1. PbRu4Si3 (#146): r²SCAN D_calc 9.858 g/cc, ⟨d_NN⟩ 2.443 Å, lattice constant a 6.789 Å, unit-cell parameter c 8.808 Å, average of the 13 shortest interatomic distances from the Pb site 2.867 Å
2. WSnS3Se (P3m1): PBE+D3(BJ) atomic volume 20.1 Å³ per atom
3. L10 FeNi (#123), relaxed from Cmmm: GGA-PBE atomic volume 11.3 Å³ per atom [lab value: volume = 11.49 Å³/atom (diffraction)]
4. ordered Cd0.25Zn0.75S0.5Se0.5 (#160): GGA-PBEsol electron effective mass 0.11 m_e
5. Zr2PbSrO6 (#25), +1.6% biaxial strain parallel to (010): HSE calculated E_gap 4.72 eV
6. alpha-sodium manganese dioxide: r²SCAN (remark: not the ground state) largest atomic spin magnetic moment 3.706 μ_B [lab value: ordered moment = 2.92 μB (for Mn)]
7. Cu2TlSe2 (I4/mmm), +1.5% uniaxial strain along [100]: GGA-PBEsol electronic density of states near the Fermi level (within about 0.2 eV) 0.468 states/eV per atom, strain energy per atom 0.709 meV atom⁻¹, tension-positive uniaxial stress 0.837 GPa
8. ordered KAuI1.5Cl1.5 (#42): PET-MAD-S 1.6+D3(BJ) (machine-learned potential) formation energy from the elements -1.08 eV atom⁻¹
9. SnC2O6 (C2): GGA-PBEsol bulk elastic modulus 99 GPa
10. ordered HgS0.25Se0.75 (#156): GGA-PBEsol lowest zone-centre optic mode frequency (negative when imaginary) 19.70 cm^-1
11. NbScY2O7 (#8), -1.2% biaxial strain parallel to (010): GGA-PBE strain energy per atom 2.455 meV atom⁻¹, mean in-plane stress (negative in compression) -1.956 GPa
12. diopside (calcium magnesium metasilicate), uniaxial [010] strain of -1.5%: GGA-PBE lattice constant a 9.936 Å, lattice parameter b 8.891 Å, unit-cell parameter c 5.344 Å, D_calc 3.176 g/cc, ⟨d_NN⟩ 1.743 Å, distance from calcium to the closest atom in its first coordination shell 2.349 Å [lab value: CaMgSi2O6 (C2/c): a = 9.747, b = 8.932, c = 5.249 Å (powder XRD, on the paper's own axes); unstrained CaMgSi2O6 (diopside, C2/c): density = 3.3 g/cm³ (specific gravity)]
13. Na2SnCl6 (P4/mnc): GGA-PBE D_calc 2.388 g/cc, ⟨d_NN⟩ 2.549 Å, lattice constant a 7.723 Å, unit-cell parameter c 8.799 Å, average of the 8 shortest interatomic distances from the Na site 3.351 Å
14. SnInAu (#8), (001) biaxial strain, ε_∥ = +3%, ε_⊥ = 0: LDA ⟨d_NN⟩ 2.862 Å, distance from gold to the closest atom in its first coordination shell 2.839 Å, d_max from Au to its first coordination shell 2.939 Å
15. ordered W0.5Mo0.5IrO4 (#47): TPSS electronic density of states near the Fermi level (within about 0.4 eV) 0.351 states/eV per atom
16. ordered Sn0.25Ge0.5Si0.25O2 (#65), uniaxial [100] strain of -1%: MACE-MPA-0 (machine-learned potential) atomic volume 9.9 Å³ per atom